Calculated properties

- zincblende cadmium telluride: GGA-PBEsol mean atomic volume 34.2 Å3/atom [experimental value: volume 34.01 Å³/atom (diffraction)]
- MnCu6La4S10 (space group P-1, No. 2): r²SCANh mean atomic volume 19.4 Å3/atom [experimental value: volume 19.36 Å³/atom (diffraction)]
- Li2ZnSnSe4 (space group Pc): HSE06+D3 mean atomic volume 23.4 Å3/atom [experimental value: volume 24.45 Å³/atom (296 K, diffraction)]
- lithium nitrate (space group R-3c, No. 167): rev-vdW-DF2 mean atomic volume 9.6 Å3/atom
- graphite (C) (space group P63/mmc): rVV10 mean atomic volume 8.9 Å3/atom [experimental value: volume 8.82 Å³/atom (diffraction)]
- NaInSe2 (space group R-3m): r²SCAN+D3 mean atomic volume 23.5 Å3/atom [experimental value: volume 23.79 Å³/atom (diffraction)]
- orthorhombic chrome carbide: r²SCANh mean atomic volume 9.2 Å3/atom [experimental value: volume 9.02 Å³/atom (diffraction)]
- Au2Y (space group I4/mmm, No. 139): optB86b-vdW mean atomic volume 20.7 Å3/atom